{"compound": "MgNiO2", "space_group": "R-3m", "method": "HSE06", "theoretical band gap [eV]": 4.82}
{"compound": "Ba2RuSnO6", "space_group": "P4/mmm", "method": "MACE-MPA-0 (machine-learned potential)", "remark": "without LO-TO splitting", "top optical phonon [cm-1]": 621}
{"compound": "LaScBr4Cl2", "space_group": "Pm", "system": "[001] axis strained uniaxially by -1.5%", "method": "SCAN", "remark": "doubtful: the cell may not be fully relaxed", "hole mass (harmonic mean over directions) [m_e]": 2.170}
{"compound": "rutile cobalt fluoride", "method": "r2SCAN", "largest spin moment on one atom [μB]": 2.592, "observed": "ordered moment 2.57 μB (for Co, at a low temperature)"}
{"compound": "Zr2PtNiSi4", "space_group": "Pm", "system": "ε_biax = +2% in the (001) plane", "method": "PBE", "longest distance from Ni to its first shell of neighbours [Å]": 2.884, "strain normal to the (001) plane [%]": -2.047}
{"compound": "cubic perovskite calcium hafnate", "space_group": "Pm-3m", "method": "PBE", "mean electron mass [m_e]": 0.52}
{"compound": "CdMg2ZnTe4", "space_group": "P-42m", "system": "+2% uniaxial strain along [100], other dimensions held", "method": "HSE06@PBE", "theoretical smallest direct gap [eV]": 2.240}
{"compound": "CdZnS2", "space_group": "P3m1", "method": "PBEsol", "energy of formation [eV/atom]": -0.71}
{"compound": "RbThCuS3", "space_group": "Cmcm", "method": "r2SCAN", "mean electron mass [m_e]": 1.05}
{"compound": "aluminum arsenide (AlAs)", "system": "ε_biax = -1.6% in the (110) plane", "method": "RPBE", "remark": "doubtful: the result may have an error that comes from the set-up or the analysis", "mean electron mass [m_e]": 0.35, "observed": "unstrained AlAs (F-43m): electron mass 0.71 m_e (density-of-states, X minimum)"}
{"compound": "MgCdSTe", "space_group": "P3m1", "system": "ε_biax = +3% in the (0001) plane", "method": "HSE06", "theoretical smallest direct gap [eV]": 1.554}
{"compound": "Na4V2O7", "space_group": "C2/m", "method": "r2SCAN", "net moment [μB/atom]": 0.00}
{"compound": "Ti3RuFe4C2", "space_group": "P4/mbm", "method": "PBE", "lattice constant a [Å]": 8.833, "lattice constant c [Å]": 2.834}
{"compound": "Fe6GeSi", "space_group": "P4/mmm", "system": "ε_biax = -2% in the (001) plane", "method": "r2SCAN", "net moment [μB/atom]": 1.89}
{"compound": "NbW2Mo", "space_group": "Pmmm", "system": "-1% biaxial strain in the (001) plane", "method": "PBE", "longest distance from Nb to its first shell of neighbours [Å]": 2.790, "strain normal to the (001) plane [%]": 0.924}
{"compound": "Cd2ZnSe3", "space_group": "I4/mmm", "method": "PBE", "density [g/cm³]": 6.511, "mean distance to the nearest neighbour [Å]": 2.742, "lattice constant a [Å]": 3.999, "lattice constant c [Å]": 16.82, "mean distance from the Cd site to its 6 nearest neighbours [Å]": 2.839}
{"compound": "ScAlO3 perovskite", "space_group": "Pnma", "method": "SCAN", "theoretical band gap [eV]": 5.16}
{"compound": "wolframite-type MgWO4", "space_group": "P2/c", "system": "-3% biaxial strain in the (010) plane", "method": "r2SCAN", "remark": "doubtful", "hole mass (harmonic mean over directions) [m_e]": 1.461}
{"compound": "KTlCoO2", "space_group": "C2/c", "method": "PBE+U", "lattice constant a [Å]": 7.727, "lattice constant b [Å]": 14.86, "lattice constant c [Å]": 5.430, "β of the conventional cell [°]": 124.1}
{"compound": "Si3GeSn2", "space_group": "Imm2", "method": "PBEsol", "longest distance from Ge to its first shell of neighbours [Å]": 2.608}
{"compound": "AlBN2", "space_group": "Pmm2", "system": "pressure: 4.5 GPa", "method": "r2SCAN+rVV10", "longest distance from N to its first shell of neighbours [Å]": 1.551, "change in volume [%]": -8.778}
{"compound": "TaSi5Ge6", "space_group": "C2", "method": "PET-OMAD-S (machine-learned potential)", "shear modulus (Hill average) [GPa]": 27.05, "Young's modulus (Hill average) [GPa]": 72.53, "Poisson's ratio (Hill average)": 0.341, "longitudinal speed of sound in a polycrystal [km/s]": 4.850, "transverse speed of sound in a polycrystal [km/s]": 2.384, "elastic Debye temperature [K]": 284.4}
{"compound": "Sn4S5Se3", "space_group": "Cm", "method": "PET-OMat-S (machine-learned potential)", "lowest optical phonon at the zone centre (negative if imaginary) [cm⁻¹]": 57.52}
{"compound": "A-type lanthana", "method": "PET-OMat-S (machine-learned potential)", "volume [Å³/atom]": 16.6, "observed": "La2O3 (Ia-3): volume 18.62 Å³/atom (diffraction)"}